Calculated properties

crystal, space group, case, functional, V/N [Å3/atom], measured
In2Si2O7, Fd-3m, at 10 GPa, DFT-r2SCAN, 9, "In2Si2O7 (C2/m) at ambient pressure: volume = 11.89 Å³/atom (300 K, diffraction)"